Computed values

Crystal  Space group  Case  Theory  Remark  Result  experiment
CuSn5O6  -  sheet  DFT-PBE  -  density of states within about 0.2 eV of the Fermi level 0.079 states/eV per atom  -
CsKBr2  P-3m1  +1.5% biaxial strain in the (0001) plane  DFT-PBE  -  energy relative to the unstrained cell 1.262 meV/atom; mean in-plane stress, positive in tension 0.305 GPa  -
tetragonal NiBa2Cl4I2  I4/mmm  -  DFT-PBEsol  -  net magnetic moment 0.22 μB/atom  -
GaBCO  -  2D sheet  SevenNet-l3i5 (machine-learned potential)  without LO-TO splitting  highest zone-center phonon frequency 1005 cm-1  -
monoclinic V2La2O9  C2/m  -  r²SCAN+rVV10  -  density of states within about 0.4 eV of the Fermi level 0.083 states/eV per atom  -
trigonal WHfC2  P3m1  -  DFT-PBE  -  formation energy -0.03 eV/atom  -
LiCuNiO2  Pnma  -  PBE+U  -  volume 10.5 Å³/atom  -
tetragonal Ni8CN  P4/mmm  ferromagnetically ordered  DFT (LDA)  -  net magnetic moment 0.22 μB/atom  -
trigonal Al2NP  P3m1  -  DFT-PBEsol  -  volume 14.9 Å³/atom  -
rhombohedral silver bismuth diselenide  -  uniaxial strain ε = +1.2% along [11-20]  DFT-PBEsol  -  energy relative to the unstrained cell 0.643 meV/atom; uniaxial stress, positive in tension 0.727 GPa  -
tetragonal AlTlTiAs2  P-4m2  -  DFT-PBE  -  volume 26.4 Å³/atom  -
NaCuS  P4/nmm  -  PET-MAD-S 1.6 (machine-learned potential)  without LO-TO splitting  highest zone-center phonon frequency 261 cm-1  -
triclinic GaInSc2O6  P1  P1 ordered phase, 57% dissimilar pairs  vdW-DF-cx  doubtful: the cells may differ in a second way, such as a distortion that only some of them made, so their differences needn't come from the stated change  calculated band gap 2.55 eV  -
antifluorite dirubidium selenide  -  -  DFT-PBEsol  -  volume 42.0 Å³/atom  volume 42.97 Å³/atom (diffraction)
rhombohedral NbTaLi2O6  R3  ε_biax = +4.5% in the (0001) plane  DFT-PBE  -  energy relative to the unstrained cell 41.82 meV/atom; mean in-plane stress, positive in tension 11.89 GPa  -
TiGe  F-43m  -  DFT-PBEsol  -  volume 23.9 Å³/atom  -
rhombohedral carborundum  R-3m  -  DFT-PBE  -  lowest optical phonon at the zone centre (negative if imaginary) 206.7 cm⁻¹  -
orthorhombic Zr2SrBaO6  Pmm2  -  revTPSS  doubtful  hole mass (harmonic mean over directions) 1.203 m_e  -
orthorhombic hafnium germanate  Cmmm  -  DFT-PBE  -  volume 11.3 Å³/atom  HfGeO4 (I41/a): volume 10.34 Å³/atom (diffraction)
hexagonal lanthanum oxysulphide  -  ε_biax = -1.2% in the (11-20) plane  DFT-PBEsol  -  lattice constant a 3.990 Å; lattice constant c 6.790 Å; density 5.995 g/cm³; mean distance to the nearest neighbour 2.499 Å; shortest distance from S to its first shell of neighbours 2.971 Å; longest distance from S to its first shell of neighbours 3.002 Å  unstrained La2O2S (P-3m1): density 5730 kg/m³; unstrained La2O2S (hexagonal, P-3m1): a = 4.051, c = 6.943 Å
SnVS4  -  2D sheet, +2% in-plane uniaxial strain perpendicular to the shortest lattice vector  DFT-PBEsol  -  transverse strain in the plane -0.598 %  -
trigonal Ge2InSbTe5  P3m1  uniaxial strain ε = +3% along [1-100]  rVV10  doubtful  density of states within about 0.2 eV of the Fermi level 0.310 states/eV per atom  -
monoclinic Zr4HfC2N3  Cm  -  DFT-PBE  -  lattice constant a 10.87 Å; lattice constant b 3.276 Å; lattice constant c 8.028 Å; density 8.141 g/cm³; mean distance to the nearest neighbour 2.296 Å; β of the conventional cell 119.6 °  -
KGe3P3  Pmc21  +1.2% biaxial strain in the (001) plane  HSE03  -  calculated band gap 1.39 eV  -
triclinic Pb2BaAs2O8  P1  ε_biax = +2% in the (010) plane  DFT-PBE  -  volume 16.8 Å³/atom  -
SnBa3O4  -  2D sheet, uniaxial strain ε_xx = -1%, x ∥ shortest lattice vector  HSE06@PBE  -  calculated band gap 1.12 eV  -
orthorhombic CoIrRuTa  Pmmm  ε_biax = -0.5% in the (100) plane  revTPSS  -  density of states within about 0.2 eV of the Fermi level 0.799 states/eV per atom; mean Fermi velocity 4.039 10⁵ m/s  -
MgScGaSnN4  Pm  +3.6% biaxial strain in the (100) plane  DFT-PBEsol  doubtful  mean electronic relative permittivity 6.741  -
β-stannous sulfide  Cmcm  -  rev-vdW-DF2  without LO-TO splitting  highest zone-center phonon frequency 233 cm-1  -
cadmium(II) telluride  -  at 4 GPa  DFT-PBEsol  without LO-TO splitting  highest zone-center phonon frequency 163 cm-1  CdTe (F-43m) at ambient pressure: highest zone-centre phonon 141 cm⁻¹ (Raman scattering)
Ti7C3N4  R3m  -0.75% biaxial strain in the (11-20) plane  DFT-r2SCAN  -  volume 9.7 Å³/atom  -
tetragonal AuSmSi  P4/nmm  -  MACE-MPA-0 (machine-learned potential)  -  bulk modulus 84 GPa  -